Simulation summary

[PBEsol] KCrO2 (C2/m): largest spin moment on one atom = 2.340 μB
[r²SCAN] LiMn4Co3O12 (Im-3): largest spin moment on one atom = 3.310 μB
[r²SCAN] Li2MnPtO4 (P2/c): largest spin moment on one atom = 4.500 μB
[r²SCAN] NiBr2 (P-3m1), at 3 GPa: largest spin moment on one atom = 1.536 μB; vs experiment: NiBr2 (R-3m) at ambient pressure: ordered moment = 2 μB (for Ni)
[vdW-DF-cx] FeZnSSe (Cm), +2.4% biaxial strain in the (001) plane: largest spin moment on one atom = 3.252 μB
[r²SCAN] BaSr2V6O18 (C222): largest spin moment on one atom = 0.000 μB
[WC] MnTi2SnO6 (R3): largest spin moment on one atom = 4.085 μB
[rSCAN] Cs4MnNi3F12 (R-3m): largest spin moment on one atom = 4.640 μB
[PBEsol] Zr2VWSe8, sheet (remark: not the ground state; doubtful): largest spin moment on one atom = 1.166 μB
[PBE+U] Sr3NiIrO6 (R-3c): largest spin moment on one atom = 1.770 μB; vs experiment: ordered moment = 1.5 μB (rhombohedral chain structure (K4CdCl6-type), for Ni, 2 K, neutron powder diffraction)
[PBE+U] MnCu2F6 (P2_1/c): largest spin moment on one atom = 4.550 μB
[r2SCAN+rVV10] nickel(II) chloride, sheet: largest spin moment on one atom = 1.592 μB